DFT results

- shandite-type Ni3Pb2Se2 (space group R-3m): DFT (PBE) volume 20 Å³/atom; vs experiment: volume = 18.59 Å³/atom (diffraction)
- BaSn4 (space group I-4m2): DFT (r2SCAN) volume 37 Å³/atom
- Cu<sub>2</sub>TiP<sub>2</sub> (space group P-3m1, trigonal): DFT (r2SCAN) volume 14 Å³/atom
- perovskite VKF<sub>3</sub>: r²SCAN+U+rVV10 volume 14 Å³/atom; vs experiment: volume = 14.10 Å³/atom (diffraction)
- CaCO<sub>3</sub> (space group P2<sub>1</sub>, monoclinic): DFT (r2SCAN) volume 12 Å³/atom; vs experiment: CaCO3 (R-3c): volume = 12.27 Å³/atom (diffraction)
- Al<sub>2</sub>KGe<sub>2</sub> (space group Pnma, orthorhombic): DFT (r2SCAN) volume 24 Å³/atom
- SnCdF<sub>6</sub> (space group R-3, rhombohedral): hybrid DFT (HSE06) volume 17 Å³/atom; vs experiment: volume = 15.06 Å³/atom (diffraction)
- Ac2O2Se (space group I4/mmm): DFT (PBE) volume 23 Å³/atom
- ordered Hf<sub>0.5</sub>Zr<sub>0.5</sub>Co<sub>3</sub>B<sub>2</sub> (space group P6/mmm, hexagonal): DFT (PBE) volume 10 Å³/atom
- RbBrO<sub>3</sub> (space group R3m, rhombohedral): r²SCAN+rVV10 volume 17 Å³/atom
- VRuO<sub>5</sub> (space group Cc, monoclinic): r²SCAN+U volume 10 Å³/atom
- FeLa<sub>2</sub>N<sub>3</sub> (space group Immm, orthorhombic): DFT (r2SCAN) volume 15 Å³/atom
- VIrO<sub>4</sub> (space group P2/c, monoclinic): DFT (r2SCAN) volume 10 Å³/atom
- TbCoGa5 (space group P4/mmm): DFT (PBE) volume 18 Å³/atom
- AgLaBaTe<sub>3</sub> (space group Cmcm, orthorhombic): r²SCAN+rVV10 volume 34 Å³/atom
- C15 Co<sub>2</sub>Ti (space group Fd-3m, cubic): DFT (r2SCAN) volume 12 Å³/atom; vs experiment: volume = 12.55 Å³/atom (diffraction)